Computed values

1. CdHg<sub>2</sub>S<sub>3</sub> (space group C2): PET-OMAD-S+D3(BJ) (machine-learned potential) volume 21.3 Å³ per atom
2. ZrGeO<sub>4</sub> (space group I-4m2), at 6 GPa: DFT-PBEsol volume 12.1 Å³ per atom [measured: ZrGeO4 (I41/a) at ambient pressure: volume 10.41 Å³/atom (diffraction)]
3. 1T-PtSe<sub>2</sub>: PBE+D3(BJ) elastic constant C33 60.98 GPa, elastic constant C44 44.46 GPa [measured: PtSe2 (layered, P-3m1): C33 31.8 GPa (film, low-frequency Raman and coherent phonon spectroscopy)]
4. In<sub>6</sub>PAs<sub>3</sub>Sb<sub>2</sub> (space group P3m1): PET-MAD-S 1.6 (machine-learned potential) volume 30.0 Å³ per atom
5. CdTeMoO<sub>6</sub>, 2D form: DFT-r2SCAN electron affinity 4.74 eV
6. Ga5P2As3 (space group I-4m2), -1.6% biaxial strain in the (001) plane: DFT (LDA) strain normal to the (001) plane 1.456 %
7. As<sub>3</sub>N<sub>5</sub> (space group Imm2), -1.2% biaxial strain in the (100) plane: PBEsol+D3(BJ) mean electron effective mass 0.27 electron masses
8. Al<sub>3</sub>PAsSb (space group P3m1): SevenNet-l3i5 (machine-learned potential) bulk modulus 60 GPa
9. Rb<sub>2</sub>SnCl<sub>6</sub> (space group Fm-3m): HSE06@PBE theoretical smallest direct gap 3.713 eV [measured: optical gap 4.42 eV (powder, diffuse reflectance)]
10. CdZnGa<sub>4</sub>O<sub>8</sub> (space group F-43m): DFT-PBEsol theoretical smallest direct gap 2.017 eV
11. ZrTi<sub>3</sub>Si<sub>2</sub>Ge<sub>2</sub> (space group Pm), -1.6% biaxial strain in the (010) plane: DFT-PBE volume 16.0 Å³ per atom
12. AlB<sub>3</sub>N<sub>2</sub>P<sub>2</sub>, 2D form: SCAN theoretical band gap 1.94 eV